DFT results

* B2 Ca2 O5 (space group #19): r²SCAN volume 12.0 Å³/atom; vs experiment: volume 12.08 Å³/atom (diffraction)
* BiTeSe (space group C2/m): r2SCAN+rVV10 and r2SCAN strongest infrared line 57 cm-1, strongest infrared line's intensity 431 km/mol, total infrared intensity 837 km/mol, highest polar longitudinal frequency 179 cm-1